Calculated properties

At the revPBE level, Sb substituting for S in chalcopyrite LiInS2 in I-42d (25% Sb) shows a net spin magnetic moment per cell of 1 μB and a maximum atom-resolved spin moment of 0.392 μB.
According to hybrid DFT (HSE06), a neutral native O interstitial in thorium orthosilicate in I4₁/amd (36-atom cell) has a computed largest energy gap near the Fermi level of 6.665 eV and a computed E_gap (HOMO-LUMO) of 6.665 eV.
At the non-SCC DFTB (tight binding) level, silicon dioxide in Pna2₁ shows an average volume per atom of 13.9 Å³ per atom. Measurements on SiO2 (P3221) find a volume of 12.56 Å³/atom (diffraction).
According to DFT-PBE, the (100) surface of Cr2Tl in I4/mmm (6.1 Å film) (remark: doubtful: it includes the strain energy of another functional's geometry) has an E_surf of 0.78 J/m².
According to DFT-PBEsol, Ir3SnO8 in P2/m has an electronic DOS in a window of about ±0.4 eV centered on the Fermi energy of 0.409 states/eV per atom.
According to DFT-PBE, a (100) slab of ZnCd₂Te₃ in Imm2 (6.7 Å film) has a VBM depth below vacuum of 5.22 eV.
At the EAM (force field) level, a (010) slab of ordered W₀.₄Mo₀.₆ in Fmmm (8.9 Å film) shows an E_surf of 2.32 J/m².
At the PET-OMAD-S (machine-learned potential) level, an As-for-C substitution (site 3 of 6) in TaSiC₂ in P3m1 (1 in 18) shows an energy of substitution of 1.49 eV.
At the DFT-PBEsol level, Zr₃GeO₈ in I4̄2m shows an average volume per atom of 10.8 Å³ per atom. In experiments on Zr3GeO8 (I-42m), the volume is 10.91 Å³/atom (diffraction).
At the DFT-PBE level, a (111) slab of L12 Ni₃Mn in Pm3̄m (8.2 Å film) shows an electronic DOS in a window of about ±0.2 eV centered on the Fermi energy of 1.083 states/eV per atom, a spin polarization near the Fermi level of -23.62 % and a maximum atom-resolved spin moment of 3.534 μB.
According to DFT-PBEsol, a Mg-for-In substitution in ordered InGa₀.₅Al₀.₅O₃ in P6̄m2 (16.7% Mg) (remark: doubtful) has a net spin magnetic moment per cell of 0.126 μB and a maximum atom-resolved spin moment of 0.027 μB.
At the DFT-PBEsol level, CdSnSeTe in R3m shows a cell parameter a of 4.250 angstrom, a lattice parameter c of 20.41 angstrom, a ρ of 6.827 g/cm³, an average distance from each atom to its closest neighbor of 2.927 angstrom and a separation of the closest pair of atoms of 2.850 angstrom.
According to PBE+D3(BJ), a neutral Ti vacancy (next to 6 Se) in MoTiSSe₃ in P3m1 (36-atom cell) has an electronic DOS in a window of about ±0.4 eV centered on the Fermi energy of 0.303 states/eV per atom.
At the AM05 level, a Sc-for-Sr substitution (site 2 of 2) in ordered Sr₀.₆Ca₀.₄O in C2/m (1 in 9) (remark: doubtful: it includes the strain energy of another functional's geometry) shows an energy of substitution of -0.02 eV.
At the RPBE level, Mn3Co2IrGe6 in Cmmm (remark: doubtful: it includes the strain energy of another functional's geometry) shows a formation energy from the elements of -0.11 eV/atom.
At the DFT-PBE level, the (10-10) surface of Mn3Ni6InGa2 in P-3m1 (7.2 Å film) shows an E_surf of 1.64 J/m².